First-principles data

Ni₃Cu (space group I4/mmm) (+3% uniaxial strain parallel to [110]) was studied in GGA-PBE, where its magnetic moment equals 0.39 μB/atom.
TlPbI₃ (space group Pm-3m) (in the CsPbI₃ lattice) was studied in r²SCAN, where its calculated direct band gap equals 1.691 eV. Experimentally, unstrained TlPbI3 (Cmcm) has a band gap of 2.3 eV.
GeSi₂O₆ (space group C2) was studied in mBJ, where its CBM effective mass equals 0.64 m₀.
Within r²SCAN, cubic BaZrO3 (space group Pm-3m) (-0.8% uniaxial strain along [110]) is found to have a V/N of 14.9 Å³ per atom. In the lab, unstrained BaZrO3 (Pm-3m) shows a volume of 14.73 Å³/atom (diffraction).
Within GGA-PBEsol, anatase (TiO₂) is found to have a wavenumber of the lowest-lying optical phonon at the Brillouin zone centre (negative if imaginary) of 134.6 cm^-1.
NaV4O8 (space group C2/m) was studied in PBE+U, where its calculated E_g sampled on the k-grid (possibly larger than the full-zone gap, set to 0 when less than 0.1 eV) equals 1.05 eV.
Within GGA-PBEsol, wurtzite InN (space group P63mc) (+0.75% biaxial strain in the (10-10) plane) is found to have a length of lattice vector c of 5.759 Å, a ρ of 6.846 g/cm³, an average distance from each atom to its closest neighbor of 2.161 Å, a shortest bond length from In to its first coordination sphere of 2.161 Å, a longest In bond length in the first coordination shell of 2.173 Å and an ε_⊥ (normal to the (10-10) plane) of -0.683 %. In experiments on unstrained InN (wurtzite, P63mc), a = 3.538, c = 5.703 Å and the density is 6.88 g/cm³ (300 K).
TiVN₂ (space group Pmm2) was studied in LDA, where its V/N equals 8.7 Å³ per atom.
Within rev-vdW-DF2, GaB₃N₂P₂ (space group P3m1) is found to have a ρ of 2.824 g/cm³, an average distance from each atom to its closest neighbor of 1.780 Å, a unit cell dimension a of 3.083 Å, a length of lattice vector c of 13.72 Å and a mean distance d_avg of the 3 nearest atoms from the Ga site of 1.780 Å.
Within optB88-vdW, AsGaSe2Te (space group R3m) (remark: doubtful: it includes the strain energy of another functional's geometry) is found to have a formation enthalpy of -0.18 eV atom⁻¹.
hexagonal close-packed Li (+3.6% shear, axes [11-20] and [1-100]) was studied in PET-OMat-S (machine-learned potential) (remark: without LO-TO splitting), where its highest phonon wavenumber at q = 0 (without LO–TO splitting) equals 322 cm^-1.
Within HSE, Cu2CoSe3 (space group P-6m2) is found to have a magnetic moment of 0.42 μB/atom.
Within r²SCAN, Mn3SnAs (space group R-3m) (remark: not the ground state; doubtful: it includes the strain energy of another functional's geometry) is found to have a formation enthalpy of 0.16 eV atom⁻¹.
Within SevenNet-l3i5 (machine-learned potential), BiSbN₂Cl₂ (space group Cmmm) is found to have a bulk modulus B_0 of 89 GPa.
Within SCAN, Sn2SiGeS4Se4 (space group C2) is found to have a V/N of 27.7 Å³ per atom.
Within SCAN, Li2TaNbO6 (space group C2) (+2% biaxial strain in the (100) plane) (remark: doubtful) is found to have a CBM effective mass of 3.10 m₀.